Compound, Space group, Case, measured, Theory, Result
Ba₂Au₂Sn, "Immm, No. 71", +3% biaxial strain in the (100) plane, -, HSE06 hybrid DFT, "density of states within about 0.2 eV of the Fermi level 0.294 states/eV per atom; mean in-plane stress, positive in tension 1.338 GPa"
NiAs-type ScTe, "P6₃/mmc, No. 194", -1% uniaxial strain along [1-100], -, DFT-LDA, "density of states within about 0.2 eV of the Fermi level 0.780 states/eV per atom; mean Fermi velocity 3.219 10⁵ m/s; energy relative to the unstrained cell 0.589 meV/atom; uniaxial stress, positive in tension -0.707 GPa"
WPd₂, "Immm, No. 71", +2% biaxial strain in the (001) plane, -, HSE06 hybrid DFT, "density of states within about 0.2 eV of the Fermi level 0.426 states/eV per atom; mean Fermi velocity 6.662 10⁵ m/s; energy relative to the unstrained cell 18.54 meV/atom; mean in-plane stress, positive in tension 9.725 GPa"
Ta3Zr5, P4/mmm, -, -, r2SCAN+D3(BJ)+SOC, density of states within about 0.2 eV of the Fermi level 1.588 states/eV per atom
ZrAgZn₂, "Fm-3m, No. 225", -, -, optB88-vdW, density of states within about 0.2 eV of the Fermi level 0.476 states/eV per atom; mean Fermi velocity 4.869 10⁵ m/s; shear modulus (Hill average) 41.28 GPa; Young's modulus (Hill average) 110.0 GPa; elastic constant C11 138.2 GPa; elastic constant C12 95.33 GPa
TiNbMoCu, "F-43m, No. 216", -, -, DFT-LDA, density of states within about 0.2 eV of the Fermi level 1.004 states/eV per atom; mean Fermi velocity 3.379 10⁵ m/s
full-Heusler ScCo₂Sn, -, at 20 GPa, "ScCo2Sn (Fm-3m) at ambient pressure: ordered moment 0.55 μB (for Co, magnetization at 5 K)", DFT (PBEsol), density of states within about 0.2 eV of the Fermi level 0.396 states/eV per atom; mean Fermi velocity 3.812 10⁵ m/s; spin polarisation near the Fermi level 60.76 %; largest spin moment on one atom 0.577 μB
V₂CuCS₂, "P3m1, No. 156", -, -, r2SCAN meta-GGA, "density of states within about 0.2 eV of the Fermi level 0.433 states/eV per atom; Drude plasma energy (mean over directions) 3.085 eV; Drude plasma energy (in the basal plane) 3.574 eV; Drude plasma energy (along c) 1.734 eV; resistivity times mean free path, ρλ (mean over directions) 16.74 10⁻¹⁶ Ω m²; resistivity times mean free path, ρλ (in the basal plane) 12.90 10⁻¹⁶ Ω m²"
Si₅C₂Ge₃, "R3m, No. 160", at 6 GPa, -, r2SCAN+SOC, density of states within about 0.2 eV of the Fermi level 0.123 states/eV per atom
PtTe₅, "P2/m, No. 10", -, -, r2SCAN meta-GGA, density of states within about 0.2 eV of the Fermi level 0.232 states/eV per atom
Mn3Si, Fm-3m, -1.2% uniaxial strain along [001], "unstrained Mn3Si (D0_3, Fm-3m): ordered moment 1.72 μB (for Mn, 4.2 K, C site)", WC, density of states within about 0.2 eV of the Fermi level 1.043 states/eV per atom; mean Fermi velocity 1.786 10⁵ m/s; spin polarisation near the Fermi level 65.00 %; largest spin moment on one atom 2.079 μB
Y2Ir2Ag, Immm, -, -, r2SCAN meta-GGA, "density of states within about 0.2 eV of the Fermi level 0.483 states/eV per atom; Drude plasma energy (mean over directions) 4.147 eV; resistivity times mean free path, ρλ (mean over directions) 15.98 10⁻¹⁶ Ω m²"
CuTaAl₆, "P4/mmm, No. 123", -, -, HISS, density of states within about 0.2 eV of the Fermi level 0.388 states/eV per atom
Ta₄FeCo, "I422, No. 97", +4.5% shear strain between [110] and [001], -, r2SCAN meta-GGA, density of states within about 0.2 eV of the Fermi level 0.930 states/eV per atom; energy relative to the unstrained cell 6.410 meV/atom; shear stress 3.012 GPa
L12 Ni₃Fe, -, -3% uniaxial strain along [110], "unstrained Ni3Fe (Pm-3m): ordered moment 2.75 μB (for Fe, neutron diffraction)", OFR2, density of states within about 0.2 eV of the Fermi level 0.707 states/eV per atom; mean Fermi velocity 3.177 10⁵ m/s; spin polarisation near the Fermi level -58.32 %; largest spin moment on one atom 2.935 μB
CaZrBi₂, "R-3m, No. 166", "+2.4% uniaxial strain along [1-100], other dimensions held", -, HSE06 hybrid DFT, "density of states within about 0.2 eV of the Fermi level 0.179 states/eV per atom; mean Fermi velocity 6.177 10⁵ m/s; energy relative to the unstrained cell 4.469 meV/atom; uniaxial stress, positive in tension 2.000 GPa"